Formula	Space group	Case	lab value	Method	Remark	Result
ferroelectric orthorhombic ZrO2	-	(100) face, thickness t = 13.3 Å	ZrO2 (amorphous): mean surface energy 0.5 J/m² (surface in air, drop solution calorimetry)	RPBE	doubtful: it includes the strain energy of another functional's geometry	surface energy γ 0.94 J/m2
TiGeO4	Cmmm	N_O (next to 2 Ge and 1 Ti), x_N = 25%	-	PBE	-	M_tot per cell 1 μB; maximum local spin moment 0.586 μB
ordered TiSi0.5Ge0.5	P-6m2	(010) face, thickness t = 5.2 Å	-	optB88-vdW	-	mean density of states in a window of roughly ±0.2 eV centred on EF 0.892 states/eV per atom
GaAlN2	R3m	Mg substituting for Al, 1 in 7	-	PBEsol	-	unit-cell parameter a 3.155 Å; lattice constant c 15.44 Å; mean dopant-site bond length (CN = 4) 2.052 Å; volumetric strain based on volume per atom 1.578 %
orthorhombic TiNiSi	Pnma	-	-	r2SCAN	-	mean density of states in a window of roughly ±0.4 eV centred on EF 0.468 states/eV per atom
Ge2SiN4	I-42d	neutral Si-on-Ge antisite, 28-atom cell, from the pure elements	-	vdW-DF-C09	doubtful: it includes the strain energy of another functional's geometry	defect formation enthalpy ΔHf -2.67 eV
LiBiI4	Imma	-	-	PBE	-	mean atomic volume 40.9 A^3/atom
ordered ZnS0.5Se0.5	P3m1	-	-	LDA	-	ΔEf -0.68 eV/atom
CaMg3Te8	R-3	-	-	PBEsol	-	calculated electronic band gap 1.20 eV
RuNi	R-3m	neutral Ru vacancy, 32-atom cell, Ru-rich	-	r2SCAN	-	defect formation enthalpy ΔHf 1.54 eV
3C-SiC	-	(110) face, 4.6 Å thick hydrogen-passivated film	-	PBEsol	-	ionization potential (IP) 5.24 eV
gamma-InSe	-	sheet, 2 monolayers	InSe (layered, R3m): electron affinity 4.45 eV (few layers)	HSE06@PBE	-	conduction band minimum below the vacuum level 4.36 eV